Simulation summary

[PET-OMat-S (machine-learned potential)] rhombohedral lanthanum ferrite (space group R-3c): volume = 12.5 Å³ per atom; vs experiment: LaFeO3 (Pnma): volume 12.11 Å³/atom (diffraction)
[PET-OMat-S (machine-learned potential)] cubic strontium titanate (space group Pm-3m), at 7.5 GPa: volume = 11.8 Å³ per atom; vs experiment: SrTiO3 (Pm-3m) at ambient pressure: volume 11.85 Å³/atom (diffraction)
[DFT (PBEsol)] ordered Ge0.5Si0.5O2 (space group P321): volume = 16.8 Å³ per atom
[DFT (PBE)] WMoN2 (space group P-3m1), +1.5% uniaxial strain along [0001]: volume = 10.2 Å³ per atom
[GFN1-xTB (tight binding)] BC8 germanium: volume = 22.6 Å³ per atom; vs experiment: Ge (Fd-3m): volume 22.63 Å³/atom (diffraction)
[PET-OMat-S (machine-learned potential)] InPb3 (space group Fm-3m): volume = 31.0 Å³ per atom
[PET-OMAD-S (machine-learned potential)] ordered Ta0.5Nb1.5AsBi (space group Cm): volume = 19.8 Å³ per atom
[DFT-LDA] ordered In0.5Ga0.5P0.5As0.5 (space group Cm): volume = 23.5 Å³ per atom